Simulation summary

When monoclinic SnCdO$_{3}$ (C2/m) is calculated with DFT-PBEsol, the volume per atom is 14.0 Å3/atom.
We ran MACE-MPA-0 (machine-learned potential) on Cu4PdNiSn2 (Pmm2) (-1% biaxial strain in the (001) plane) and found that its volume per atom is 14.3 Å3/atom.
When cubic Ru (Fm$\bar{3}$m) (P = 4 GPa) is calculated with EAM (force field), the volume per atom is 14.1 Å3/atom. When Ru (P63/mmc) at ambient pressure is measured, the volume is 13.55 Å³/atom (diffraction).
When tetragonal CoRuSi$_{4}$ (P4/mmm) is calculated with AM05, the volume per atom is 13.5 Å3/atom.
We ran DFT-PBE on tetragonal Au$_{2}$Ti (I4/mmm) and found that its volume per atom is 17.3 Å3/atom. When Au2Ti (I4/mmm) is measured, the volume is 16.74 Å³/atom (diffraction).
We ran PET-OMAD-S (machine-learned potential) on L12 Au$_{3}$Pt and found that its volume per atom is 16.4 Å3/atom.
When hexagonal SnZnS$_{2}$ (P$\bar{6}$m2) is calculated with DFT (LDA), the volume per atom is 25.6 Å3/atom.
When orthorhombic Al$_{3}$Ni$_{3}$Zr$_{2}$Y (Ima2) is calculated with DFT-PBE, the volume per atom is 16.8 Å3/atom.
We ran PET-MAD-S 1.6 (machine-learned potential) on Cd3HgZn2Te6 (P3m1) (at 6 GPa) and found that its volume per atom is 29.4 Å3/atom.
When tetragonal WTiO$_{5}$ (I4mm) (P = 3 GPa) is calculated with vdW-DF-cx, the volume per atom is 17.1 Å3/atom.
When In5AlP2As4 (Pm) (-1.6% biaxial strain in the (001) plane) is calculated with DFT-PBE, the volume per atom is 26.8 Å3/atom.
We ran DFT-PBE on Sc3InN4 (P-43m) (+1% biaxial strain in the (111) plane) and found that its volume per atom is 15.2 Å3/atom.